formula	space group	case	method	volume [Å³ per atom]	expt.
double perovskite Cs2NaScCl6	-	-	PBEsol+U+D3(BJ)	27	-
Bi2Te3-type In2Te3	R-3m, no. 166	under 0.5 GPa pressure	HSE06+D3(BJ)	29	In2Te3 (F-43m) at ambient pressure: volume 35.18 Å³/atom (diffraction)